## VTe2 (vanadium ditelluride), two-dimensional structure
DFT (PBE) results
remark: doubtful
net magnetic moment μ: 0.30 Bohr magnetons per atom

## alpha-mercurous molybdate, ε_[001] = +2.4%, uniaxial
r²SCAN+rVV10 results
conduction-band effective mass: 0.58 mₑ

## w-aluminum nitride, ε_[1-100] = +1%, uniaxial
MEAM (force field) results
volume per atom: 10.5 Å³ per atom
experimental value: unstrained AlN (P63mc): volume 10.43 Å³/atom (diffraction)

## Cd1 I4 Pb1 in P3m1, +1.2% biaxial strain parallel to (0001)
DFT (LDA) results
lowest Γ-point phonon frequency excluding acoustic modes (imaginary reported as negative): 16.61 cm^-1

## S1 Se5 Sn2 Zr1, two-dimensional structure
DFT (PBEsol) results
remark: doubtful
electron affinity χ: 5.65 eV

## Al2 Ba1 O6 Pb1 in P4/mmm
DFT (PBEsol) results
N(E) within ~0.2 eV of E_F: 0.454 states/eV per atom

## Ge1 O5 W1 in Pm
DFT (PBEsol) results
computed band gap: 0.93 eV

## Re1 Ru9 in P-6m2
PET-OMat-S (machine-learned potential) results
E_form: -0.01 eV/atom

## ZnSnO3 (zinc metastannate) in C2/m
MACE-MPA-0+D3(BJ) (machine-learned potential) results
volume per atom: 12.5 Å³ per atom

## ordered Si0.5Ge0.25Sn0.25 in P-4m2, +2.4% biaxial strain parallel to (001)
DFT (PBE) results
computed band gap: 0.00 eV

## Ag1 Cu1 Ti2 in P4mm
DFT (PBEsol) results
lattice parameter a: 3.158 Å
c-axis lattice parameter: 6.070 Å
theoretical density: 7.330 g/cm³
average nearest-neighbor distance ⟨d_NN⟩: 2.662 Å
shortest Ag–neighbor distance in the first coordination shell: 2.674 Å
longest Ag–X distance (X = first-shell neighbor): 3.241 Å

## Mo1 Ni1 O6 Pb2 in I4/m
PBE+U results
volume per atom: 12.8 Å³ per atom

## H2 Mn1 O2, two-dimensional structure, biaxial strain ε_∥ = -1%
PW91 results
remark: without LO-TO splitting
highest optical phonon frequency at Γ: 3654 cm^-1

## Ba1 Cl1 P1 in Cc, -1% biaxial strain parallel to (001)
DFT (r2SCAN) results
volume per atom: 30.8 Å³ per atom

## C1 Mg2 Na2 Te1 in Pmm2
DFT (PBEsol) results
remark: doubtful
N(E) within ~0.2 eV of E_F: 0.052 states/eV per atom

## Ag1 Zn1 in P4/mmm, relaxed from Cmmm
DFT (PBEsol) results
volume per atom: 15.2 Å³ per atom
experimental value: Ag1 Zn1 (Pm-3m): volume 15.72 Å³/atom (diffraction)

## Ga2 In1 O6 Y1 in P-3m1, constrained to the ScInGa2O6 lattice
DFT (LDA) results
computed minimum direct energy gap: 2.554 eV

## siderite (iron carbonate)
DFT (r2SCAN) results
remark: doubtful: it includes the strain energy of another functional's geometry
E_form: -1.42 eV/atom
experimental value: formation enthalpy -747.68 kJ/mol (siderite, 298 K)

## Cd1 I8 Na6 in Fm-3m
PET-OMAD-S (machine-learned potential) results
incompressibility: 12 GPa

## Bi1 Nb1 Te4 in P2_1/m
vdW-DF-C09 results
E_form: -0.17 eV/atom

## Ca2 O6 Sn1 Ta1 in P4/mmm, pressurized to 2.5 GPa
DFT (PBE) results
volume per atom: 13.3 Å³ per atom

## WP in P-6m2, +3% biaxial strain in the (0001) plane, other dimensions held
DFT (PBE) results
lowest Γ-point phonon frequency excluding acoustic modes (imaginary reported as negative): 344.4 cm^-1

## Cd1 Te3 Zn2 in P3m1, ε_[1-100] = -2%, uniaxial
DFT (LDA) results
harmonic average of the effective mass of holes over crystal directions: 0.184 mₑ
E(ε) − E(0): 1.883 meV per atom
uniaxial stress σ (positive in tension): -1.002 GPa

## ordered Cd0.25Mg0.75Se0.25Te0.75 in P4/mmm
DFT (PBEsol) results
theoretical density: 5.387 g/cm³
average nearest-neighbor distance ⟨d_NN⟩: 2.916 Å
lattice parameter a: 5.832 Å
c-axis lattice parameter: 5.865 Å
average Mg-site bond length (6 nearest neighbors): 2.921 Å

## Au2PbSnO4 in P-3m1
DFT (PBEsol) results
N(E) within ~0.2 eV of E_F: 0.362 states/eV per atom

## ScGaN2 in P3m1, on the lattice of InGaN2
DFT (PBE) results
arithmetic mean of the Voigt and Reuss shear moduli: 59.21 GPa
E_Hill: 152.3 GPa
c11: 219.0 GPa
c12: 78.59 GPa
c13: 69.49 GPa

## Ag1 Co2 Fe1 Ni4 in Pmm2
vdW-DF2 results
N(E) within ~0.2 eV of E_F: 0.881 states/eV per atom
spin polarization P close to the Fermi level: -67.42 %
maximum site-projected spin moment: 2.626 μ_B

## ordered SnSe0.75Te0.25 in P4mm
rev-vdW-DF2 results
E_form: -0.41 eV/atom

## Cd1 F1 Mg1 N1 in P3m1, pressurized to 1.5 GPa
DFT (PBEsol) results
dilatation ΔV/V: -1.811 %

## ordered ZnSe0.2Te0.8 in Imm2
DFT (PBEsol) results
E_form: -0.44 eV/atom

## Co2 Ga10 Sc1 Y1 in Pmmm
DFT (PBEsol) results
N(E) within ~0.4 eV of E_F: 0.297 states/eV per atom

## Mo3 Si4 Zr1 in Pmm2
rSCAN results
remark: doubtful
N(E) within ~0.2 eV of E_F: 0.469 states/eV per atom